Computed values

crystal  space group  system  expt.  functional  remark  result
Cs2HgSe  Fm-3m, no. 225  -  -  evGW0@r2SCAN  -  calculated direct gap Eg,dir 3.056 eV
Ga2PbTe4  C2/m  -  -  HSE12s  doubtful  calculated direct gap Eg,dir 0.533 eV
HfGeN2O  I4mm  -  -  DFT-LDA  -  calculated direct gap Eg,dir 0.946 eV
Cd3AsBr2Cl  Pm, no. 6  -  -  TASK  -  calculated direct gap Eg,dir 2.130 eV
InScAl2Sb4  I-4, no. 82  -  -  DFT-LDA  -  calculated direct gap Eg,dir 0.927 eV
Ag2ScBO4  I-4, no. 82  -  -  optPBE-vdW  -  calculated direct gap Eg,dir 1.427 eV
Rb4BeAs2  R-3m, no. 166  in the unit cell of Cs4BeAs2  -  DFT (PBEsol)  -  calculated direct gap Eg,dir 0.631 eV
LaYO4  P1, no. 1  +4.5% equibiaxial strain in (010), other strain components zero  -  hybrid DFT (HSE06)  -  calculated direct gap Eg,dir 4.570 eV; strain energy 38.25 meV atom⁻¹; average in-plane stress (σxx + σyy)/2 (tensile > 0) 8.524 GPa
LaNiBi  F-43m, no. 216  applied [001]–[110] shear of +2.4%  -  AM05  -  calculated direct gap Eg,dir 0.735 eV
Al2TaAsO8  Cmmm, no. 65  -  -  DFT (PBEsol)  -  calculated direct gap Eg,dir 1.187 eV
ordered PbS0.5Se0.5  P-4m2, no. 115  -  PbS0.5Se0.5 (alloy, Fm-3m): band gap = 0.33 eV (300 K)  hybrid DFT (HSE06)  -  calculated direct gap Eg,dir 1.150 eV
AgIrS2  R-3m, no. 166  in the unit cell of AuIrS2  -  MGGAC  -  calculated direct gap Eg,dir 1.995 eV